Calculated properties

Q: What does EAM (force field) give for α-zirconium [No. 194] (ε_biax = +1% in the (0001) plane)?
A: The volume is 23.7 Å³ per atom.
As measured, unstrained Zr (P63/mmc) has a volume of 23.28 Å³/atom (diffraction).